{"formula": "Chevrel-phase PbMo6S8", "case": "+1.5% biaxial strain parallel to (0001)", "xc": "PBEsol", "lattice constant a [Å]": 9.223, "lattice constant c [Å]": 11.37, "density [g/cm³]": 6.182, "mean distance to the nearest neighbour [Å]": 2.424, "shortest distance from Mo to its first shell of neighbours [Å]": 2.374, "longest distance from Mo to its first shell of neighbours [Å]": 2.734, "expt.": "unstrained PbMo6S8 (Chevrel, R-3): density = 6.18 g/cm³; unstrained PbMo6S8 (rhombohedral, R-3): a = 9.2, c = 11.43 Å (hexagonal axes)"}
{"formula": "Mn3MgLi2O8", "sg": "R-3m, #166", "xc": "LDA+U", "largest spin moment on one atom [μB]": 3.077, "expt.": "Mn3MgLi2O8 (cation-ordered cubic spinel, P4332): ordered moment = 3 μB (powder, for Mn, 1.8 K, SQUID magnetisation isotherm up to 7 T)"}
{"formula": "Nb2CaBaO6", "sg": "P4mm, #99", "xc": "MACE-MPA-0 (machine-learned potential)", "shear modulus (Hill average) [GPa]": 64.22, "Young's modulus (Hill average) [GPa]": 168.2, "elastic constant C11 [GPa]": 237.2, "elastic constant C12 [GPa]": 130.3, "elastic constant C13 [GPa]": 73.86, "elastic constant C33 [GPa]": 291.4}
{"formula": "CuAu-ordered Ga2AsSb", "sg": "P-4m2", "case": "+1% uniaxial strain along [001], other dimensions held", "xc": "PW91", "energy relative to the unstrained cell [meV/atom]": 0.734, "uniaxial stress, positive in tension [GPa]": 0.851}
{"formula": "Mo3TaS5Se3", "sg": "P3m1, #156", "case": "+1% biaxial strain parallel to (0001)", "xc": "HSE06", "magnetic moment [μB per atom]": 0.00}
{"formula": "LiCs2SbI6", "sg": "Fm-3m, #225", "case": "-1.5% biaxial strain parallel to (001)", "xc": "HSE06@PBE", "calculated smallest direct gap [eV]": 2.852}
{"formula": "Bi2S3", "case": "sheet", "xc": "PBEsol", "mean in-plane Young's modulus of the sheet [N/m]": 69.08}
{"formula": "GeSiCSn", "sg": "Pmm2, #25", "xc": "rSCAN", "density of states within about 0.2 eV of the Fermi level [states/eV per atom]": 0.263, "mean Fermi velocity [10⁵ m/s]": 8.583}
{"formula": "zinc-blende AlP", "sg": "F-43m", "case": "+2.4% biaxial strain in the (110) plane", "xc": "TPSS", "volume [Å³ per atom]": 21.4}
{"formula": "Sr2HfSnO6", "sg": "C2/m", "xc": "PBE", "mean distance from the Sn site to its 6 nearest neighbours [Å]": 2.087}
{"formula": "RuNiCuAl3", "sg": "Amm2", "xc": "SCAN", "remark": "doubtful: it includes the strain energy of another functional's geometry", "formation energy [eV per atom]": -0.71}
{"formula": "L10 CoPt", "sg": "P4/mmm", "xc": "EAM (force field)", "volume [Å³ per atom]": 12.9, "expt.": "volume = 13.34 Å³/atom (diffraction)"}
{"formula": "Si2CGe", "sg": "Cm, #8", "case": "applied [010]–[001] shear of +3.6%", "xc": "GFN1-xTB (tight binding)", "calculated band gap [eV]": 0.00}
{"formula": "MoHfTi2C4", "sg": "C2/m, #12", "xc": "PET-OMAD-S (machine-learned potential)", "volume [Å³ per atom]": 10.5}
{"formula": "B4N3P", "sg": "Cm", "xc": "GFN1-xTB (tight binding)", "electron effective mass [electron masses]": 1.96}
{"formula": "MnTe", "sg": "Fm-3m, #225", "case": "+0.5% biaxial strain parallel to (111)", "xc": "r²SCAN", "remark": "not the ground state", "magnetic moment [μB per atom]": 2.39}
{"formula": "ordered BaS0.5Te0.5", "sg": "R-3m, #166", "case": "+0.75% biaxial strain parallel to (0001)", "xc": "PBEsol+D3", "volume [Å³ per atom]": 36.2}
{"formula": "TiSrO3", "sg": "P4mm, #99", "case": "P = 10 GPa", "xc": "PBEsol", "remark": "doubtful", "static dielectric constant": 193.0, "expt.": "TiSrO3 (Pm-3m) at ambient pressure: static permittivity = 300 (microwave)"}
{"formula": "vacancy-ordered double perovskite TiCs2Cl6", "xc": "PBE", "density [g/cm³]": 2.962, "mean distance to the nearest neighbour [Å]": 2.673, "lattice constant a [Å]": 10.57, "mean distance from the Cs site to its 12 nearest neighbours [Å]": 3.747, "expt.": "density = 3.28 g/cm³ (298 K), a = 10.235 Å (powder X-ray diffraction)"}
{"formula": "AgCo2Ho2", "sg": "P4/mbm, #127", "xc": "PBE", "volume [Å³ per atom]": 18.8}
{"formula": "Ti2ZrBa3O9", "sg": "Pmm2, #25", "case": "+2% axial strain in the [001] direction", "xc": "PET-OMAD-S (machine-learned potential)", "energy relative to the unstrained cell [meV/atom]": 2.176, "uniaxial stress, positive in tension [GPa]": 2.423}
{"formula": "CSi4", "sg": "C2/m, #12", "xc": "PBEsol", "transverse speed of sound in a polycrystal [km/s]": 5.195, "elastic Debye temperature [K]": 686.4}
{"formula": "AgSbO2", "sg": "C2/m, #12", "xc": "SevenNet-0 (machine-learned potential)", "lowest optical phonon at the zone centre (negative if imaginary) [cm⁻¹]": -27.02}
{"formula": "CrTaO4", "sg": "Cmcm", "xc": "r²SCAN", "magnetic moment [μB per atom]": 0.50}